ordered In0.5Ga0.5Se in P3m1 | r²SCAN+D3(BJ) | mean atomic volume: 26.9 Å³/atom
In2S5Zn2 in R3m | BEEF-vdW | mean atomic volume: 23.2 Å³/atom; vs measured: volume 22.00 Å³/atom (diffraction)
CuFeZr3 in C2/m | PET-OMat-S (machine-learned potential) (remark: doubtful) | mean atomic volume: 18.7 Å³/atom
GeMn2SiSr in Cmcm | AM05 | mean atomic volume: 17.5 Å³/atom
LiO2RbZn in C2/m | SevenNet-0 (machine-learned potential) | mean atomic volume: 14.5 Å³/atom
Fe3S4 in C2/m | PET-OMat-S (machine-learned potential) | mean atomic volume: 13.5 Å³/atom; vs measured: Fe3S4 (R-3m): volume 17.13 Å³/atom (diffraction)
Ba4SiGe in R-3m | DFT-PBEsol | mean atomic volume: 40.2 Å³/atom
Ni8Zn5HgGe2 in Cmmm | DFT-PBEsol | mean atomic volume: 12.1 Å³/atom
HfTiNiSi3 in Pm | PET-OMat-S (machine-learned potential) | mean atomic volume: 15.0 Å³/atom
As2BiPSb2Sc6 in C2/m | DFT-PBEsol | mean atomic volume: 22.0 Å³/atom
RbHg in P-1 | DFT-PBEsol | mean atomic volume: 40.6 Å³/atom
CoPdTi2 in P4/mmm | DFT-r2SCAN | mean atomic volume: 14.4 Å³/atom
Mo3S12Sr2W in C2 | DFT-r2SCAN | mean atomic volume: 23.7 Å³/atom
MgZrTiO5 in C2/m | SevenNet-l3i5 (machine-learned potential) | mean atomic volume: 12.8 Å³/atom
SiO2 in P6322 | DFT-r2SCAN | mean atomic volume: 15.8 Å³/atom; vs measured: SiO2 (P3121): volume 12.62 Å³/atom (diffraction)
brownmillerite-type dicalcium aluminate | DFT-r2SCAN | mean atomic volume: 11.3 Å³/atom